Computed values

Q: What does HSE06+D3 give for C18H12N4 (P-1) (at 1.5 GPa)?
A: The volume is 10 Å³/atom.
When C18H12N4 (P-1) at ambient pressure is measured, the volume is 11.19 Å³/atom (295 K, diffraction).

Task: estimate the r2SCAN meta-GGA result for Co₇Pt (#187).
Answer: volume 11 Å³/atom

Task: estimate the Stillinger-Weber (force field) result for Hg5ZnSe3Te3 (P3m1).
Answer: volume 30 Å³/atom

Q: What does GGA-PBEsol give for Ti₃Sn (#221) (biaxially strained by -2.4% in the (110) plane)?
A: The volume is 17 Å³/atom.

Q: What does non-SCC DFTB (tight binding) give for beta-cristobalite silica (#122) (biaxially strained by -2.4% in the (100) plane)?
A: The volume is 13 Å³/atom.
In the lab, unstrained SiO2 (P3221) shows a volume of 13.03 Å³/atom (diffraction).

Q: What does EAM (force field) give for FeCoPd₆ (#123)?
A: The volume is 14 Å³/atom.

Task: estimate the r2SCAN+D3(BJ) result for magnesium metagermanate (#11) (under uniaxial strain of +1.5% in the [010] direction).
Answer: volume 12 Å³/atom
Experimentally, unstrained MgGeO3 (C2/c) has a volume of 10.88 Å³/atom (293 K, diffraction).

Task: estimate the GGA-PBEsol result for SnS2 (Fd-3m) (at 2 GPa).
Answer: volume 22 Å³/atom

Q: What does r2SCAN meta-GGA give for Sc₂MoS (#166)?
A: The volume is 19 Å³/atom.

Q: What does PET-OMat-S (machine-learned potential) give for Li₂EuGeS₄ (#121)?
A: The volume is 21 Å³/atom.

Task: estimate the HSE06 hybrid DFT result for Na₄BaAs₂ (#166).
Answer: volume 27 Å³/atom

Task: estimate the PET-OMat-S (machine-learned potential) result for SrCoS₂ (#129).
Answer: volume 20 Å³/atom

Q: What does MEAM (force field) give for silicon carbide (#156) (biaxially strained by +1% in the (112̄0) plane)?
A: The volume is 10 Å³/atom.
In the lab, unstrained SiC (24-layer polytype, R3m) shows a volume of 10.37 Å³/atom (diffraction).

Q: What does GFN1-xTB (tight binding) give for tungsten disulfide (#187) (remark: doubtful: it relaxed to a cell whose proportions differ from the given one's by over 8%)?
A: The volume is 17 Å³/atom.
Experimentally, WS2 (R3m) has a volume of 17.74 Å³/atom (diffraction).

Q: What does SevenNet-l3i5 (machine-learned potential) give for CaInNO (#29)?
A: The volume is 17 Å³/atom.

Q: What does TM give for FeRu₃ (#139) (remark: not the ground state)?
A: The volume is 13 Å³/atom.

Task: estimate the HSE12 result for KScTe₂ (#166).
Answer: volume 32 Å³/atom

Task: estimate the HSE06+D3 result for Kr (P63/mmc) (+2% uniaxial strain along [1-100]).
Answer: volume 56 Å³/atom

Q: What does HSE06 hybrid DFT give for Cs₄Rb₄ZnHgBi₄ (#12) (under an applied pressure of 0.5 GPa)?
A: The volume is 53 Å³/atom.

Task: estimate the PET-OMat-S (machine-learned potential) result for stannite-type Cu₂ZnSiTe₄ (biaxially strained by -3% in the (110) plane).
Answer: volume 26 Å³/atom

Q: What does PET-OMat-S (machine-learned potential) give for MgPdAu6 (I4/mmm) (-0.8% biaxial strain in the (001) plane)?
A: The volume is 17 Å³/atom.

Task: estimate the r2SCAN meta-GGA result for Fe₂PdNi₆ (#12).
Answer: volume 11 Å³/atom

Task: estimate the r2SCAN meta-GGA result for In₄AlGa₅As₈Bi₂ (#5).
Answer: volume 27 Å³/atom

Task: estimate the r2SCAN meta-GGA result for Zn₄Cd₆SeSTe₈ (#1) (biaxially strained by -1% in the (001) plane).
Answer: volume 30 Å³/atom

Q: What does PET-OMAD-S (machine-learned potential) give for Co₃NiIn₁₂ (#38) (under an applied pressure of 6 GPa)?
A: The volume is 19 Å³/atom.

Q: What does r2SCAN meta-GGA give for AlGa₃P₂As₂ (#8)?
A: The volume is 22 Å³/atom.

Task: estimate the GGA-PBEsol result for Nb₃VPt₄Si₄ (#6).
Answer: volume 15 Å³/atom

Task: estimate the PET-MAD-S 1.6 (machine-learned potential) result for CuNCO (#8).
Answer: volume 13 Å³/atom

Task: estimate the SevenNet-l3i5 (machine-learned potential) result for Rb₂MnBr₄ (#69) (under uniaxial strain of +1% in the [001] direction).
Answer: volume 36 Å³/atom

Task: estimate the PET-MAD-S 1.6 (machine-learned potential) result for W₃VMn₈ (#156).
Answer: volume 12 Å³/atom

Task: estimate the GGA-PBEsol result for TiCo₄Ge₃ (#139).
Answer: volume 12 Å³/atom

Task: estimate the rev-vdW-DF2 result for Sn₃Cd₂S₅ (#160).
Answer: volume 26 Å³/atom